Calculated properties

According to PET-OMAD-S (machine-learned potential), TiNb2Ru3 [P4/mmm] has a lowest zone-center optical phonon frequency (negative if imaginary) of 71.82 cm⁻¹. At the GGA-PBEsol level, CsCl-type CoSi [Pm-3m] (-0.75% biaxial strain in the (001) plane) shows a magnetization M of 0.25 μB/atom. According to r2SCAN+rVV10, YLu5O9 [P3m1, no. 156] has an enthalpy of formation of -3.86 eV/atom. When InNb3 (Pm-3n) is measured, the volume is 18.64 Å³/atom (diffraction). According to r²SCAN, A15 InNb3 has a mean atomic volume of 18.7 Å3/atom. According to WC, hexagonal Gd2O2S [P-3m1] has a magnetization M of 2.80 μB/atom. At the GGA-PBEsol level, Ca2CuIn [P4/mmm] (remark: without LO-TO splitting) shows a maximum zone-center phonon frequency (no LO-TO splitting) of 181 cm⁻¹. According to evGW0@r2SCAN, SnZn2SiSb4 [I-4, no. 82] has a calculated band-gap energy of 0.92 eV. According to PET-OMat-S (machine-learned potential), Tl4Hg3CdCl4 [I-42m, no. 121] has a maximum phonon frequency at Γ (simulation cell) of 111.7 cm⁻¹ and an enthalpy of mixing ΔH_mix from the P4/nmm end members HgTlCl and CdTlCl of -1.842 meV/atom.